{"formula": "CsLaTe2", "sg": "R3m", "case": "(11-20) surface, 11.7 Å film", "xc": "hybrid DFT (HSE06)", "average distance from each atom to its closest neighbor [Å]": 3.288, "film thickness (nucleus to nucleus) [Å]": 10.32, "minimum atomic pair distance r_min [Å]": 3.069}
{"formula": "IrCoNi2Al4", "sg": "I4mm, tetragonal", "case": "neutral Al vacancy defect (site 1 of 2), 32-atom cell, chemical potentials of the pure elements", "xc": "DFT-PBEsol", "formation energy [eV]": 2.75}
{"formula": "Sc3AgIn2", "sg": "P-3m1", "case": "Cd substituting for Ag, 1 in 6", "xc": "r2SCAN+SOC", "electronic DOS in a window of about ±0.4 eV centered on the Fermi energy [states/eV per atom]": 0.737}
{"formula": "Sr2Pt3Al4Ge", "sg": "P-4m2, tetragonal", "case": "Ge-site Sn, substituted fraction x = 1/4", "xc": "DFT-PBEsol", "electronic DOS in a window of about ±0.4 eV centered on the Fermi energy [states/eV per atom]": 0.483}
{"formula": "GeHfO3", "sg": "R3m, rhombohedral", "case": "Hf-site Zr, substituted fraction x = 1/9", "xc": "hybrid DFT (HSE06)", "ΔE_sub [eV]": 0.12}
{"formula": "ZrTaSi (100)", "sg": "P4/nmm, tetragonal", "case": "d_slab = 9.5 Å", "xc": "hybrid DFT (HSE06)", "remark": "doubtful: it includes the strain energy of another functional's geometry", "surface energy σ [J/m^2]": 2.67}
{"formula": "monazite-type lead selenate (001)", "case": "d_slab = 7.0 Å", "xc": "DFT (r2SCAN)", "CBM depth below vacuum [eV]": 3.87}
{"formula": "barium stannate", "sg": "C2/c, monoclinic", "xc": "DFT (r2SCAN)", "enthalpy of formation [eV/atom]": -2.36}
{"formula": "Sc4RhGa3 (110)", "sg": "P4/mmm, tetragonal", "case": "d_slab = 7.0 Å", "xc": "HSEsol", "electronic DOS in a window of about ±0.2 eV centered on the Fermi energy [states/eV per atom]": 0.613}
{"formula": "Sr2BaCd3Pb2Te8", "sg": "C2/m, monoclinic", "xc": "SevenNet-l3i5 (machine-learned potential)", "remark": "doubtful: the cell and its end members may not have kept one structure", "mixing enthalpy with respect to P2/m SrBa2PbTe4 and P2/m SrCd2PbTe4 [meV per atom]": 32.01}
{"formula": "Ag4Hg3Sn2Se9", "sg": "P1, triclinic", "case": "Hg-site Cu (site 1 of 3), substituted fraction x = 1/6", "xc": "hybrid DFT (HSE06)", "calculated energy separation between the highest filled and lowest empty states [eV]": 0.000}
{"formula": "Sr4PbSe5", "sg": "I4/m, tetragonal", "xc": "DFT-PBEsol", "C13 [GPa]": 14.68, "C33 [GPa]": 113.0, "C44 [GPa]": 19.04, "Poisson's ratio from the Hill-averaged bulk and shear moduli": 0.252, "isotropic aggregate VP [km s⁻¹]": 3.967, "transverse acoustic velocity vT in polycrystalline form [km s⁻¹]": 2.286}
{"formula": "La4PdPtN4", "sg": "Cmmm", "xc": "DFT-PBEsol", "bulk modulus B [GPa]": 125}
{"formula": "Co11Si5", "sg": "Pm-3m, cubic", "xc": "SCAN+rVV10", "net magnetization [μB/atom]": 0.78}
{"formula": "Ga4As3Sb", "sg": "I-42m", "case": "neutral Sb vacancy, 40-atom cell, from the pure elements", "xc": "DFT (r2SCAN)", "formation energy [eV]": 3.51}
{"formula": "SrAl2", "sg": "P6/mmm", "case": "(11-20) surface, 11.6 Å film", "xc": "DFT (r2SCAN)", "electronic DOS in a window of about ±0.2 eV centered on the Fermi energy [states/eV per atom]": 0.717}
{"formula": "Cs2PbCl2Br2 (100)", "sg": "I4/mmm, tetragonal", "case": "d_slab = 14.0 Å", "xc": "DFT (LDA)", "remark": "doubtful: it includes the strain energy of another functional's geometry", "surface energy σ [J/m^2]": 0.16}
{"formula": "Ga8TeSe7", "sg": "P1, triclinic", "case": "Se-site Cl (site 3 of 7), substituted fraction x = 1/14", "xc": "r2SCAN+D3(BJ)", "cell length a [Å]": 3.809, "b-axis length [Å]": 6.574, "lattice constant c [Å]": 16.62, "relative variation of the volume per atom [%]": 0.003}
{"formula": "CoCNO2H5Cl2", "sg": "C2/c, monoclinic", "case": "neutral H vacancy defect (site 2 of 3), 48-atom host supercell", "xc": "rVV10", "remark": "doubtful: the cell isn't fully relaxed", "total spin magnetic moment of the cell [μ_B]": 12.94, "maximum atom-resolved spin moment [μ_B]": 2.576}
{"formula": "Zn3PBrI2", "sg": "Pm, monoclinic", "case": "Zn-site Ag (site 3 of 3), substituted fraction x = 1/12", "xc": "DFT (r2SCAN)", "cell length a [Å]": 6.937, "b-axis length [Å]": 4.028, "lattice constant c [Å]": 7.221, "average bond length at the dopant site (2 nearest neighbors) [Å]": 2.433, "relative variation of the volume per atom [%]": 0.930}
{"formula": "Cu3NbS3Se", "sg": "R3m", "case": "As substituting for Se, 1 in 4", "xc": "OFR2", "remark": "doubtful: it includes the strain energy of another functional's geometry", "ΔE_sub [eV]": 1.73}
{"formula": "zinc-blende gallium arsenide", "case": "Ga-site Re, substituted fraction x = 1/16", "xc": "DFT-PBEsol", "calculated energy separation between the highest filled and lowest empty states [eV]": 0.293}
{"formula": "BaCaCu2Si2 (11-20)", "sg": "P-3m1, trigonal", "case": "d_slab = 6.1 Å", "xc": "SevenNet-l3i5 (machine-learned potential)", "surface energy σ [J/m^2]": 0.92}
{"formula": "Ti3AlCN MAX phase", "sg": "P-3m1, trigonal", "case": "neutral Ti-on-Al antisite defect, 48-atom host supercell", "xc": "DFT (r2SCAN)", "electronic DOS in a window of about ±0.4 eV centered on the Fermi energy [states/eV per atom]": 0.444}
{"formula": "Ag8As", "sg": "I4/mmm, tetragonal", "case": "Ag-site Au (next to 10 Ag and 2 As), substituted fraction x = 1/24", "xc": "rVV10", "electronic DOS in a window of about ±0.4 eV centered on the Fermi energy [states/eV per atom]": 0.307}
{"formula": "germanium telluride", "sg": "P3m1, trigonal", "case": "nanosheet, thickness 1 layer", "xc": "HSE03+SOC", "remark": "doubtful: this k-mesh is coarse for a metal", "valence band maximum below the vacuum level [eV]": 5.34}
{"formula": "ε-gallium selenide", "case": "Ga-site Bi (site 1 of 2), dopant: Bi, 6.25%", "xc": "RS-DDH", "calculated largest spacing between adjacent energy levels near the Fermi level [eV]": 1.378, "calculated energy separation between the highest filled and lowest empty states [eV]": 1.378, "expt.": "undoped GaSe (P-6m2): band gap 2.0 eV (300 K)"}
{"formula": "YZnIn2", "sg": "P4/mmm", "case": "Sc substituting for Y, 1 in 8", "xc": "DFT (r2SCAN)", "cell length a [Å]": 4.453, "lattice constant c [Å]": 4.464, "average bond length at the dopant site (12 nearest neighbors) [Å]": 3.096, "relative variation of the volume per atom [%]": -1.185}
{"formula": "IrPdCo2Si2", "sg": "P4mm", "xc": "DFT (LDA)", "electronic DOS in a window of about ±0.4 eV centered on the Fermi energy [states/eV per atom]": 1.037, "maximum atom-resolved spin moment [μ_B]": 0.008}
{"formula": "Ga3TeSeS", "case": "Cd substituting for Ga (next to 1 Ga and 3 Se) in a sheet, 1 in 18", "xc": "hybrid DFT (HSE06)", "remark": "doubtful: the result may owe much to the strain of another method's geometry", "E_vac − EF [eV]": 5.24}
{"formula": "Tl2MnSiSe4", "sg": "I-42m", "case": "(100) surface, 4.0 Å film", "xc": "hybrid DFT (HSE06)", "remark": "not the ground state", "net magnetization [μB/atom]": 0.62}
{"formula": "Cd2Zn2S3Se", "sg": "R3m, rhombohedral", "case": "Cd-site Au (site 1 of 4), substituted fraction x = 1/12", "xc": "DFT (r2SCAN)", "remark": "doubtful: the moment doesn't fit the electron count, so bands are partly filled on this k-mesh", "calculated largest spacing between adjacent energy levels near the Fermi level [eV]": 1.002, "calculated energy separation between the highest filled and lowest empty states [eV]": 0.000}